* YCdAsO (space group P4/nmm): DFT-LDA (remark: doubtful) hole eff. mass (directional harmonic avg.) 0.255 m0
* hexagonal ordered Cu5Al0.5In0.5 (space group P-62m): r2SCAN meta-GGA density of states N(E) averaged over approximately E_F ± 0.4 eV 0.270 states/eV per atom
* trigonal Sb2SSe2 (space group P-3m1), on the lattice of In2SSe2: PBEsol+D3 theoretical band gap 0.0 eV [expt.: Sb2SSe2 (alloy, Pnma): band gap 1.25 eV (nanostructure, optical absorption)]
* Ni4Cu5In3 (space group P3m1): HSE03 density of states N(E) averaged over approximately E_F ± 0.4 eV 0.348 states/eV per atom